| Formula | Space group | Functional | Remark | Result | experiment |
|---|---|---|---|---|---|
| monoclinic LiAg3Mn2O6 | C2/m, No. 12 | r2SCAN+U | - | max. atomic moment 2.69 μ_B; spontaneous magnetization 0.00 T; FM stabilisation energy against the most favourable competing order -4 meV per magnetic atom | - |
| Ce3Ni6Al14Ge6 | P-3m1 | DFT-r2SCAN | the magnetic order is undecided | max. atomic moment 1.02 μ_B; spontaneous magnetization 0.02 T; magnitude of the spin polarization at the Fermi level 30 %; FM stabilisation energy against the most favourable competing order -1 meV per magnetic atom | - |
| trigonal Mg3Mn3V2S8 | P-3m1, No. 164 | DFT-r2SCAN | - | max. atomic moment 4.33 μ_B; spontaneous magnetization 0.00 T; FM stabilisation energy against the most favourable competing order -124.9 meV per magnetic atom | - |
| orthorhombic WCl4 | Ccc2, No. 37 | r2SCAN+U+rVV10 | - | max. atomic moment 1.18 μ_B; spontaneous magnetization 0.18 T; FM stabilisation energy against the most favourable competing order 1.3 meV per magnetic atom | - |
| hexagonal MnCN2 | P63/mmc, No. 194 | DFT-r2SCAN | - | max. atomic moment 4.17 μ_B; spontaneous magnetization 0.00 T; FM stabilisation energy against the most favourable competing order -110 meV per magnetic atom | - |
| triclinic Fe5Ga3O12 | P1, No. 1 | DFT-PBE | - | max. atomic moment 3.61 μ_B; spontaneous magnetization 0.00 T; FM stabilisation energy against the most favourable competing order -154 meV per magnetic atom | - |
| cubic Cs2LaCl6 | Fm-3m, No. 225 | r2SCAN+U | - | max. atomic moment 0.15 μ_B; spontaneous magnetization 0.04 T; magnitude of the spin polarization at the Fermi level 94 %; FM stabilisation energy against the most favourable competing order 5 meV per magnetic atom | - |
| cubic Cr3IrN | Pm-3m, No. 221 | DFT-r2SCAN | - | max. atomic moment 2.14 μ_B; spontaneous magnetization 0.34 T; magnitude of the spin polarization at the Fermi level 9 %; FM stabilisation energy against the most favourable competing order -286 meV per magnetic atom | - |
| tetragonal Na2Mn2CuP2Cl | P4/nmm, No. 129 | r2SCAN+rVV10 | - | max. atomic moment 3.66 μ_B; spontaneous magnetization 0.00 T; magnitude of the spin polarization at the Fermi level 0.0 %; FM stabilisation energy against the most favourable competing order -468 meV per magnetic atom | - |
| orthorhombic Mn3TiO2N2 | Pmn21, No. 31 | r2SCAN+rVV10 | - | max. atomic moment 3.77 μ_B; spontaneous magnetization 0.00 T; FM stabilisation energy against the most favourable competing order -230 meV per magnetic atom | - |
| tetragonal KCu2F6 | I41md, No. 109 | DFT-r2SCAN | - | max. atomic moment 0.98 μ_B; spontaneous magnetization 0.00 T; magnitude of the spin polarization at the Fermi level 0.0 %; FM stabilisation energy against the most favourable competing order -49.6 meV per magnetic atom | - |
| trigonal KMn2H5 | P321, No. 150 | DFT-r2SCAN | - | max. atomic moment 3.26 μ_B; spontaneous magnetization 0.00 T; FM stabilisation energy against the most favourable competing order -164.8 meV per magnetic atom | - |
| Na3Cr2Ti3O10 | P2/m | r2SCAN+U | - | max. atomic moment 2.76 μ_B; spontaneous magnetization 0.00 T; FM stabilisation energy against the most favourable competing order -137 meV per magnetic atom | - |
| K2FeF4 | I4/mmm | r2SCAN+U+rVV10 | - | max. atomic moment 3.44 μ_B; spontaneous magnetization 0.00 T; FM stabilisation energy against the most favourable competing order -30 meV per magnetic atom | - |
| tetragonal Li3MnH5 | P4/mbm, No. 127 | DFT-r2SCAN | - | max. atomic moment 1.90 μ_B; spontaneous magnetization 0.00 T; magnitude of the spin polarization at the Fermi level 0.0 %; FM stabilisation energy against the most favourable competing order -1 meV per magnetic atom | - |
| tetragonal RbFeO2 | I-42d, No. 122 | r2SCAN+U | - | max. atomic moment 3.68 μ_B; spontaneous magnetization 0.00 T; FM stabilisation energy against the most favourable competing order -324 meV per magnetic atom | RbFeO2 (Pbca): ordered moment 3.925 μB (for Fe, neutron powder diffraction) |
| orthorhombic YMnCo | Imma, No. 74 | DFT-r2SCAN | - | max. atomic moment 3.35 μ_B; spontaneous magnetization 0.89 T; magnitude of the spin polarization at the Fermi level 61 %; FM stabilisation energy against the most favourable competing order 57 meV per magnetic atom | - |
| orthorhombic KCo4S4 | Cmmm, No. 65 | DFT-r2SCAN | - | max. atomic moment 1.96 μ_B; spontaneous magnetization 0.31 T; magnitude of the spin polarization at the Fermi level 98 %; FM stabilisation energy against the most favourable competing order -46 meV per magnetic atom | - |
| Ba4CuO5 | Cmcm | r2SCAN+rVV10 | - | max. atomic moment 0.47 μ_B; spontaneous magnetization 0.00 T; FM stabilisation energy against the most favourable competing order -71 meV per magnetic atom | - |
| orthorhombic Sr2Ni2O5 | Amm2, No. 38 | r2SCAN+U | - | max. atomic moment 0.69 μ_B; spontaneous magnetization 0.00 T; FM stabilisation energy against the most favourable competing order -57 meV per magnetic atom | - |
| hexagonal ZrFe5 | P63mc, No. 186 | DFT-r2SCAN | - | max. atomic moment 3.14 μ_B; spontaneous magnetization 1.70 T; magnitude of the spin polarization at the Fermi level 18 %; FM stabilisation energy against the most favourable competing order 202 meV per magnetic atom | - |
| cubic LiSr2In | Fm-3m, No. 225 | DFT-r2SCAN | the magnetic order is undecided | max. atomic moment 0.12 μ_B; spontaneous magnetization 0.01 T; magnitude of the spin polarization at the Fermi level 51 %; FM stabilisation energy against the most favourable competing order 1 meV per magnetic atom | - |
| monoclinic CuFeO(OH)2F | Cc, No. 9 | DFT-r2SCAN | - | max. atomic moment 3.74 μ_B; spontaneous magnetization 0.00 T; FM stabilisation energy against the most favourable competing order -73 meV per magnetic atom | - |
| monoclinic RbMoF4 | C2, No. 5 | DFT-r2SCAN | - | max. atomic moment 1.21 μ_B; spontaneous magnetization 0.00 T; FM stabilisation energy against the most favourable competing order -180 meV per magnetic atom | - |
| monoclinic Fr3MnO4 | P21/m, No. 11 | r2SCAN+U | - | max. atomic moment 1.56 μ_B; spontaneous magnetization 0.00 T; FM stabilisation energy against the most favourable competing order -1 meV per magnetic atom | - |
| cubic LiCu3O4 | Pm-3n, No. 223 | DFT-r2SCAN | the magnetic order is undecided | max. atomic moment 0.27 μ_B; spontaneous magnetization 0.00 T; magnitude of the spin polarization at the Fermi level 0.0 %; FM stabilisation energy against the most favourable competing order -3 meV per magnetic atom | - |
| tetragonal Cs2HgMnCl6 | P4/mmm, No. 123 | DFT-r2SCAN | - | max. atomic moment 4.37 μ_B; spontaneous magnetization 0.00 T; FM stabilisation energy against the most favourable competing order -46 meV per magnetic atom | - |
| orthorhombic MnTcO3 | Pnma, No. 62 | r2SCAN+U | - | max. atomic moment 4.17 μ_B; spontaneous magnetization 0.00 T; FM stabilisation energy against the most favourable competing order -152 meV per magnetic atom | - |
| cubic Cs2MnPdF6 | Fm-3m, No. 225 | r2SCAN+rVV10 | - | max. atomic moment 3.96 μ_B; spontaneous magnetization 0.22 T; FM stabilisation energy against the most favourable competing order 70 meV per magnetic atom | - |
| monoclinic Mn2F5 | C2/c, No. 15 | PBE+U | - | max. atomic moment 4.10 μ_B; spontaneous magnetization 0.80 T; FM stabilisation energy against the most favourable competing order 10 meV per magnetic atom | - |
| monoclinic LiNiFeO4 | P2/m, No. 10 | DFT-r2SCAN | - | max. atomic moment 3.91 μ_B; spontaneous magnetization 0.00 T; FM stabilisation energy against the most favourable competing order -14 meV per magnetic atom | - |
| orthorhombic Sc2FeAlSi | Pmc21, No. 26 | DFT-r2SCAN | - | max. atomic moment 2.16 μ_B; spontaneous magnetization 0.18 T; magnitude of the spin polarization at the Fermi level 14 %; FM stabilisation energy against the most favourable competing order 14 meV per magnetic atom | - |